1. GaIn2MgSn2 in Ibam: optB88-vdW (remark: doubtful) DOS within ~0.4 eV of E_F 0.382 states/eV per atom
2. Co5Mo2Ni4W in Pmm2: vdW-DF-C09 DOS within ~0.4 eV of E_F 1.141 states/eV per atom
3. Cd5Pb2SeTe6 in R3m: PBEsol DOS within ~0.4 eV of E_F 0.340 states/eV per atom
4. Bi2In9Sn in P4/mmm, (001)-plane biaxial strain: +0.5%: PBEsol DOS within ~0.4 eV of E_F 0.511 states/eV per atom
5. Ag3BaGa4PdSr in I212121, under uniaxial strain of +4.5% in the [001] direction: r2SCAN DOS within ~0.4 eV of E_F 0.502 states/eV per atom, total energy per atom referenced to zero strain 3.233 meV atom⁻¹, uniaxial normal stress (compression negative) 1.300 GPa
6. Ta2TiGe3C6 in P3m1: HSE06 DOS within ~0.4 eV of E_F 0.240 states/eV per atom
7. AuBa2KSb2 in P-6m2: PBEsol DOS within ~0.4 eV of E_F 0.499 states/eV per atom
8. cubic spinel MgO4V2: MGGAC (remark: not the ground state) DOS within ~0.4 eV of E_F 0.493 states/eV per atom, spin polarization P close to the Fermi level 99.95 %, largest single-site spin moment (m_max) 1.859 μ_B; vs observed: ordered moment 0.47 μB (for V, the component along c, at a low temperature, by neutron diffraction, on a single crystal)
9. Al4FeIr2 in I4/mmm: r2SCAN DOS within ~0.4 eV of E_F 0.284 states/eV per atom
10. Ni2PuSi2 in I4/mmm: PBEsol DOS within ~0.4 eV of E_F 1.712 states/eV per atom, largest single-site spin moment (m_max) 4.693 μ_B
11. Se5Ta in Cmcm, (100)-plane biaxial strain: -0.5%: HSE06+D3(BJ) DOS within ~0.4 eV of E_F 0.256 states/eV per atom, total energy per atom referenced to zero strain 0.304 meV atom⁻¹, mean in-plane stress σ_∥ (positive = tensile) -0.436 GPa
12. Fe2Ge3La2Si in Pm: PBEsol DOS within ~0.4 eV of E_F 0.580 states/eV per atom
13. PtCo2Ni2Si10 in R3m: PBEsol DOS within ~0.4 eV of E_F 0.194 states/eV per atom
14. Fe13Ge3 in Pm-3m, under uniaxial strain of -1.5% in the [110] direction: PBEsol DOS within ~0.4 eV of E_F 0.976 states/eV per atom, spin polarization P close to the Fermi level -0.14 %, largest single-site spin moment (m_max) 2.482 μ_B, total energy per atom referenced to zero strain 1.579 meV atom⁻¹, uniaxial normal stress (compression negative) -3.002 GPa
15. CrIrO8Sc2 in Cmmm: PBEsol+U+SOC DOS within ~0.4 eV of E_F 0.449 states/eV per atom, largest single-site spin moment (m_max) 2.042 μ_B, maximum absolute local orbital moment 0.071 μ_B
16. SnMo3Se2Te6 in P3m1: vdW-DF2 DOS within ~0.4 eV of E_F 0.284 states/eV per atom
17. Ga3PdSr2 in P63/mmc: r2SCAN DOS within ~0.4 eV of E_F 0.416 states/eV per atom, ΔE relative to P-6m2 57.45 meV atom⁻¹
18. Al3Pt3Ti2 in R-3m: r2SCAN (remark: doubtful: the average over energy may be far from the value at the Fermi level itself, and can even change the other way) DOS within ~0.4 eV of E_F 0.595 states/eV per atom
19. GaMnRu2 in R-3m, under biaxial strain of +1.5% in the (10-10) plane, other dimensions fixed: r2SCAN DOS within ~0.4 eV of E_F 0.582 states/eV per atom, largest single-site spin moment (m_max) 3.189 μ_B, mean in-plane stress σ_∥ (positive = tensile) 7.520 GPa
20. BC2Sc2W2 in P1, (001)-plane biaxial strain: -0.8%: PBEsol DOS within ~0.4 eV of E_F 0.415 states/eV per atom, total energy per atom referenced to zero strain 2.117 meV atom⁻¹, mean in-plane stress σ_∥ (positive = tensile) -3.316 GPa
21. CGe12Sn3 in P3m1: PBEsol DOS within ~0.4 eV of E_F 0.162 states/eV per atom
22. AlIrLiNb in P-42m: LDA DOS within ~0.4 eV of E_F 0.260 states/eV per atom
23. PtNiSi2 in Pm, -0.8% biaxial strain in the (001) plane: r2SCAN DOS within ~0.4 eV of E_F 0.279 states/eV per atom, total energy per atom referenced to zero strain 1.668 meV atom⁻¹, mean in-plane stress σ_∥ (positive = tensile) -2.428 GPa
24. Ga9Mn3Y in C2/m: HISS DOS within ~0.4 eV of E_F 0.277 states/eV per atom, spin polarization P close to the Fermi level -19.53 %, largest single-site spin moment (m_max) 3.736 μ_B